Au₆Ba₂InTl₅ (Pm)
functional: r2SCAN
average volume per atom: 26 Å3/atom

BrF₃PdRb₂ (Amm2), (110) surface, 5.4 Å thick film
functional: vdW-DF-C09
remark: doubtful: it includes the strain energy of another functional's geometry
surface energy per unit area: 0.4 J m⁻²

LaPt₃Rh₂ (Cmmm)
functional: HSE12s
average volume per atom: 18 Å3/atom

Br₄Cs₃F₄Rb (Amm2)
functional: PET-MAD-S 1.6 (machine-learned potential)
K0: 21 GPa

GeSSe (P2₁/c), freestanding sheet, 2 layers thick
functional: HSE06+D3
electron affinity: 3.5 eV

Al5P2As3 (C2), Se substituting for As (site 1 of 2), 5.56% Se
functional: r2SCAN
lattice parameter a: 12.49 Å
b-axis lattice constant: 5.595 Å
cell length c: 8.833 Å
mean dopant–neighbour distance over the 4 closest atoms: 2.544 Å
ΔV_atom/V_atom: -0.197 %

Mg₅Se₅SrTe (P1)
functional: PET-OMAD-S+D3(BJ) (machine-learned potential)
formation energy per atom: -1.3 eV atom⁻¹

Pt₄SSe₄Te₃ (Pm), freestanding sheet, 2 layers thick
functional: r2SCAN
remark: doubtful
E_vac − EF: 4.5 eV

L12 TiIr3 (Pm-3m)
functional: r2SCAN+rVV10
average volume per atom: 14 Å3/atom
experiment: volume = 14.21 Å³/atom (diffraction)

L12 CrPt3 (Pm-3m), (311) surface, 5.8 Å film
functional: HSE06
magnetic moment per atom: 0.8 Bohr magnetons per atom

Pd8In (I4/mmm)
functional: AM05
remark: doubtful: it includes the strain energy of another functional's geometry
formation energy per atom: -0.2 eV atom⁻¹

HgMgP₄Si₂ (I-4), In-for-Mg substitution (In(Mg)), sublattice concentration 1/8
functional: r2SCAN
remark: doubtful
substitution energy E_sub: 1.9 eV

AlNaSe₂ (C2/c), (010) surface, 8.8 Å thick film
functional: HSE06
electron affinity: 2.8 eV

HNZr (F-43m)
functional: HISS
computed bandgap: 3.3 eV

GaH₂Rb (Pnma), Ge-for-Ga substitution (Ge(Ga)), sublattice concentration 1/16
functional: PBEsol
computed maximum bandgap in the neighbourhood of the Fermi energy: 1.236 eV
computed energy gap between occupied and unoccupied states: 0.000 eV

Ca₃In₂Mg₂, (001)-cut slab, about 10 Å thick, orientation given in the ordered crystal's axes, with barium in place of the outermost calcium
functional: PBEsol
mean nearest-neighbour distance: 3.162 Å
out-of-plane distance between the outermost atoms: 9.175 Å
nearest-neighbor distance between a substituted site and the rest of the film: 3.520 Å

PtSbSe (P2₁3), (001) surface, 9.5 Å thick film
functional: PBEsol
surface energy per unit area: 0.5 J m⁻²

AlTi₅Zn₂ (I4/mmm), (100) surface, 7.9 Å thick film
functional: r2SCAN
mean nearest-neighbour distance: 2.722 Å
slab thickness between the outermost nuclei: 5.960 Å
smallest interatomic separation: 2.685 Å

Ta4VCrFe2 (P4/mmm)
functional: r2SCAN
ρ: 13.27 g/cm^3
mean nearest-neighbour distance: 2.667 Å
lattice parameter a: 6.164 Å
cell length c: 6.183 Å
average bond length from Cr to its 8 closest atoms: 2.671 Å
average bond length from V to its 8 closest atoms: 2.682 Å

AuIrSr₄ (P4/mmm), (101) surface, 16.9 Å thick film
functional: LDA
E_vac − EF: 1.5 eV

Al₄Ga₄S₄SeTe₃ (P3m1)
functional: PET-OMat-S+D3(BJ) (machine-learned potential)
c44: 7.68 GPa
ω_max(Γ) of the simulation cell: 407.3 1/cm
mixing energy relative to GaAlTeS and GaAlSeS in the P3m1 structure: 1.297 meV atom⁻¹
Poisson's ratio νH in the Hill approximation: 0.255

picotpaulite (Fe₂S₃Tl), neutral S vacancy (V(S)) (4-fold site), 24-atom supercell
functional: r2SCAN
remark: doubtful: the cells may be in different spin or electronic states, so their differences needn't come from the stated change
net spin magnetisation per cell: 25.97 Bohr magnetons

AsTiV (P4/nmm), (100) surface, 7.1 Å thick film
functional: r2SCAN
E_vac − EF: 4.0 eV

CuSb₃Zr₂ (P-4m2), As-for-Sb substitution (As(Sb)) (8-fold site), sublattice concentration 1/12
functional: PBEsol
lattice parameter a: 3.861 Å
cell length c: 8.506 Å
mean dopant–neighbour distance over the 8 closest atoms: 2.773 Å
ΔV_atom/V_atom: -1.423 %

SbTaTi (I4/mmm)
functional: r2SCAN+SOC
electronic density of states near the Fermi level (within about 0.2 eV): 0.555 states/eV per atom

CuGa₄Ir₃Sr₂ (P-4m2), Ca-for-Sr substitution (Ca(Sr)), 25% Ca substitution
functional: PBEsol
electronic density of states near the Fermi level (within about 0.4 eV): 0.465 states/eV per atom

Bi₂La₃S (P-3m1), (11-20) surface, 4.5 Å thick film
functional: PBEsol
electronic density of states near the Fermi level (within about 0.2 eV): 0.467 states/eV per atom

CuPt₆W (P4/mmm), Au-for-Cu substitution (Au(Cu)), sublattice concentration 1/4
functional: PET-OMat-S (machine-learned potential)
substitution energy E_sub: 0.5 eV

Co2Pt5Ni3 (C2/m)
functional: r2SCAN
formation energy per atom: -0.1 eV atom⁻¹

gallium orthoniobate (GaNbO₄) (I4₁md), (110) surface, 9.3 Å thick film
functional: PBEsol
surface energy per unit area: 0.9 J m⁻²

RuAl8 (I4/mmm), (100) surface, 12.6 Å film
functional: r2SCAN+SOC
electronic density of states near the Fermi level (within about 0.2 eV): 0.372 states/eV per atom

SbBO3, P substituting for Sb in a sheet, 1 in 6
functional: LDA
remark: doubtful
electron affinity: 2.9 eV